Simulation summary

| Crystal | Space group | Case | Method | Remark | Result | experiment |
|---|---|---|---|---|---|---|
| hexagonal ordered Ta₀.₅Nb₀.₅WSe₄ | No. 187 | - | PBE+D3(BJ) | without LO-TO splitting | maximum zone-center phonon frequency (no LO-TO splitting) 314 cm⁻¹ | - |
| BeTe | F-43m | - | GW (G₀W₀@PBE) | - | calculated electronic band gap 2.87 eV | band gap 2.8 eV (indirect) |
| hexagonal NbFeSe₄ | No. 187 | -0.75% uniaxial strain along [11-20] | LDA | - | near-Fermi-level density of states (DOS, window half-width ≈ 0.2 eV) 0.718 states/eV per atom; spin polarization near EF -16.21 %; maximum local spin moment 1.478 μB | - |
| trigonal ordered Cd₀.₅Zn₀.₅Te | No. 156 | at 1.5 GPa | PBE | - | lowest q = 0 optical phonon frequency ν_opt (minus sign if imaginary) 49.59 cm⁻¹ | - |
| LaAgAl3 | I4mm | - | PET-MAD-S 1.6 (machine-learned potential) | - | formation energy from the elements -0.47 eV/atom | - |
| SnSb2Te4 | - | sheet | PBEsol | - | electron affinity (EA) 4.30 eV | - |
| layered NbLiO₂ | - | +3% biaxial strain in the (0001) plane | PBE | - | harmonic average of the effective mass of holes over crystal directions 0.568 mₑ | - |
| trigonal GaBaGeH | No. 156 | - | PBE | - | formation energy from the elements -0.49 eV/atom | - |
| FePd | R-3m | - | PBE | - | magnetic moment per atom 1.62 μB per atom | Fe0.5Pd0.5 (alloy, Fm-3m): saturation moment per atom 1.604 μB |
| Lu2ScAl9 | P-3m1 | - | PBE | - | ρ_calc 4.894 g cm⁻³; average distance from each atom to its closest neighbor 2.925 angstrom; unit-cell parameter a 5.869 angstrom; c-axis length 7.254 angstrom; ⟨d⟩ from the Al site to its 12 NNs 2.944 angstrom | - |
| cubic WBaO₃ | No. 221 | - | PBEsol | - | atomic volume 13.0 Å^3/atom | - |
| rock-salt ScAs | Fm-3m | - | PET-OMat-S (machine-learned potential) | - | bulk elastic modulus 83 GPa | - |
| hexagonal MgTe | No. 186 | - | PET-MAD-S 1.6 (machine-learned potential) | - | lowest q = 0 optical phonon frequency ν_opt (minus sign if imaginary) 32.34 cm⁻¹ | - |
| trigonal Nb₂Sr₄O₉ | No. 164 | - | PBE | - | formation energy from the elements -2.89 eV/atom | - |
| tetragonal ordered Sn₀.₁₂₅Ge₀.₁₂₅Si₀.₇₅ | No. 111 | - | PBEsol | - | atomic volume 22.4 Å^3/atom | - |
| MoNi | P4/mmm | - | MACE-MPA-0 (machine-learned potential) | without LO-TO splitting | maximum zone-center phonon frequency (no LO-TO splitting) 239 cm⁻¹ | - |